First-principles data

PBEsol predicts that ordered Ba0.5Ca0.5Pd2Zn2 (space group No. 65) has a D_calc of 7.397 g/cm3, an average nearest-neighbor distance of 2.674 Å, a length of lattice vector a of 5.928 Å, a unit-cell edge length b of 11.05 Å, a c of 5.924 Å and an average distance between Ca and its 16 nearest neighbours of 3.352 Å. AM05 predicts that AlSb (space group No. 136) has a cell volume per atom of 31.3 A^3/atom. When AlSb (F-43m) is measured, the volume is 28.86 Å³/atom (diffraction). PET-OMat-S (machine-learned potential) predicts that NiSbSe (space group No. 31) has a heat of formation of -0.29 eV/atom. r²SCAN gives FeCo3Pt2 (space group No. 10) a heat of formation of -0.13 eV/atom. SCAN gives ordered Mg0.2Zn0.8Te (space group No. 119) a m_e* of 0.12 m_e. MACE-MPA-0 (machine-learned potential) gives AgMgZn4 (space group No. 174) a θ_D from the mean sound velocity of 243.8 K. r²SCAN predicts that Sr2Zn2In2Al3Ga (space group C2) has a D_calc of 5.059 g/cm3, an average nearest-neighbor distance of 2.771 Å, a length of lattice vector a of 6.249 Å, a unit-cell edge length b of 11.54 Å, a c of 6.245 Å and a β (conventional cell) of 90.44 degrees. LDA predicts that NiGa2S4 (space group No. 12) (uniaxial strain ε = -1.5% along [010]) has a largest single-site spin moment (m_max) of 0.961 μB. PBEsol predicts that ordered Ba0.25Ca0.75Si2 (space group No. 155) has a heat of formation of -0.38 eV/atom. rVV10 predicts that ordered In2Se2.5S0.5 (space group No. 8) (uniaxial strain ε = +1.2% along [010]) has a calculated band-gap energy of 0.20 eV. rev-vdW-DF2 predicts that Al2B (space group No. 194) has a heat of formation of 0.15 eV/atom. PBEsol gives CsNa2SbSe3S (space group No. 8) a polycrystalline P-wave velocity of 2.686 km/s, an aggregate shear-wave velocity V_S of 1.399 km/s and a θ_D from the mean sound velocity of 147.2 K. PBEsol gives Fr2AsCl5 (space group I4mm) (remark: without LO-TO splitting) a highest Γ-point phonon frequency of 359 cm-1. r²SCAN predicts that Au2Ge2BiSb (space group Pm) (-0.5% uniaxial strain along [001]) has a cell volume per atom of 22.7 A^3/atom. SCAN gives HfPb2GeO8 (space group Cmm2) (remark: doubtful: it includes the strain energy of another functional's geometry) a heat of formation of -1.85 eV/atom. SevenNet-0 (machine-learned potential) predicts that TaNbV3 (space group Cm) (at 3 GPa) has a frequency of the lowest Γ-point optical mode (negative values denote imaginary frequencies) of 93.66 cm-1.